[PBE] trigonal VNbN2 (vanadium niobium nitride) in P3m1, (11-20) facet, 6.2 Å film: vacuum work function = 4.15 eV
[MACE-MPA-0 (machine-learned potential)] CsRb3H4 in Pm-3m, neutral Cs interstitial, 32-atom cell, from the pure elements: energy of formation = 1.51 eV
[SevenNet-0 (machine-learned potential)] Zn2SiO4 in I-42d: volume per atom = 11.8 Å3/atom [measured: Zn2SiO4 (R-3): volume = 12.52 Å³/atom (diffraction)]
[PBE] HfTiV2O8 in Pm: density = 3.662 g/cc, average nearest-neighbour interatomic distance = 1.844 Å, length of lattice vector a = 5.969 Å, lattice constant b = 3.852 Å, c-axis length = 8.997 Å, β (conventional cell) = 90.48 deg
[PBEsol] monoclinic SiGe in Pm, neutral antisite Ge on the Si sublattice (site 4 of 4), 32-atom cell: average displacement of first-nearest-neighbor atoms away from the defect site = 0.038 Å, maximum host-atom displacement = 0.040 Å
[PBEsol] rhombohedral WTi4C5 (tungsten titanium carbide) in R-3m: length of lattice vector a = 3.038 Å, c-axis length = 37.39 Å
[PBEsol] α-quartz BeF2 in P3121, (0001) surface, 10.4 Å film: IP = 9.62 eV
[HSE06@PBE] beta-gallium monoselenide, two-dimensional structure, 3 layers: computed lowest direct bandgap = 1.997 eV [measured: bulk GaSe (P63/mmc): smallest direct gap = 1.97 eV (powder, diffuse reflectance)]